- Y$_2$Au$_3$Si [R$\bar{3}$m, rhombohedral]: PET-OMat-S (machine-learned potential) lowest zone-center optical phonon frequency (negative if imaginary) -30.33 cm-1
- PbTa2O6 [P4/mmm]: HSE06 calculated bandgap energy 3.4 eV
- Ta$_2$NbPt$_3$Al$_6$ [Cmmm, orthorhombic]: r2SCAN (remark: doubtful: the cell and its end members may not have kept one structure) formation energy referenced to the P4/mmm phases of NbPtAl$_2$ and TaPtAl$_2$ 1.173 meV atom⁻¹
- thortveitite-type Sc$_2$Ge$_2$O$_7$ [C2/m, monoclinic], (100) in-plane biaxial strain of +1.5%: AM05 calculated bandgap energy 4.3 eV
- BeZn3Te4 [P-43m], +1.5% biaxial strain in the (001) plane: PBEsol lowest zone-center optical phonon frequency (negative if imaginary) 50.87 cm-1, direction-averaged optical dielectric constant 8.627, long-wavelength refractive index n$_∞$ averaged over polarisation directions 2.937, linear birefringence (e-ray index minus o-ray index) -0.032
- InAl$_3$N$_2$Sb$_2$ [Cm, monoclinic]: PBEsol lowest zone-center optical phonon frequency (negative if imaginary) 28.59 cm-1
- ordered In$_{0.25}$Ga$_{0.75}$N [R3m, rhombohedral]: PET-OMat-S (machine-learned potential) (remark: without LO-TO splitting) highest Γ-point phonon frequency 682 cm-1
- TiRhCu$_2$Al$_8$ [P422, tetragonal]: PBEsol+DMFT maximum long-time d-shell magnetic moment in the paramagnetic phase 0.314 μ_B, largest instantaneous d-electron local moment 1.674 μ_B, quasiparticle mass renormalisation 1.095
- Mg$_6$HfO$_8$ [Fm$\bar{3}$m, cubic]: r2SCAN (remark: without LO-TO splitting) highest Γ-point phonon frequency 698 cm-1
- HfNbMo$_2$ [Fm$\bar{3}$m, cubic]: PBEsol atomic volume 17 Å³/atom
- Ag$_2$ZnGeSeTe$_3$ [Cm, monoclinic]: r2SCAN calculated density 5.818 g/cm^3, average distance from each atom to its closest neighbor 2.564 Å, cell parameter a 8.452 Å, b 8.583 Å, unit cell dimension c 7.663 Å, interaxial angle β in the conventional cell 123.1 °
- SnGe4Se2Te3 [Cm]: PET-MAD-S 1.6 (machine-learned potential) lowest zone-center optical phonon frequency (negative if imaginary) 41.49 cm-1
- Ra$_2$ZnSeO$_6$ [Fm$\bar{3}$m, cubic], constrained to the Ra$_2$ZnTeO$_6$ lattice: M11-L electronic DOS in a window of about ±0.2 eV centered on the Fermi energy 0.359 states/eV per atom
- Al$_2$S$_2$Se [Cc, monoclinic]: r2SCAN lowest zone-center optical phonon frequency (negative if imaginary) 76.50 cm-1, direction-averaged optical dielectric constant 4.693, long-wavelength refractive index n$_∞$ averaged over polarisation directions 2.166
- Y6WO12 [R-3], -2.4% uniaxial strain along [0001]: revTPSS calculated bandgap energy 3.3 eV
- NiGe [P4/nmm, tetragonal]: SCAN+rVV10 atomic volume 13 Å³/atom [observed: NiGe (Pnma): volume = 13.40 Å³/atom (diffraction)]
- Mo4Si3Ge [C2/m]: HSE06 electronic DOS in a window of about ±0.2 eV centered on the Fermi energy 0.501 states/eV per atom
- Hf2NbAlC4 [Pmmm]: HSE06 calculated bandgap energy 0.0 eV
- VPtS$_3$Te [P3m1, trigonal], constrained to the SnPtS$_3$Te lattice: HISS calculated bandgap energy 0.0 eV
- Lu$_2$In$_3$Ga$_3$N$_8$ [P3m1, trigonal]: PET-MAD-S 1.6 (machine-learned potential) E$_{form}$ -0.7 eV atom⁻¹
- BaZnAsH [P3m1, trigonal]: PBEsol atomic volume 20 Å³/atom
- TaNi [P4/nmm, tetragonal]: HSE12s calculated bandgap energy 0.0 eV
- Ni3Si [Pm-3m], +1% uniaxial strain along [110]: HSE03 electronic DOS in a window of about ±0.2 eV centered on the Fermi energy 0.391 states/eV per atom, average Fermi velocity 1.915 10⁵ m/s, E$_{strain}$ 0.909 meV atom⁻¹, axial stress under uniaxial loading (tensile positive) 2.778 GPa
- SrMgPO$_4$F [C2/c, monoclinic]: PBEsol θ$_D$ from the mean sound velocity 493.1 K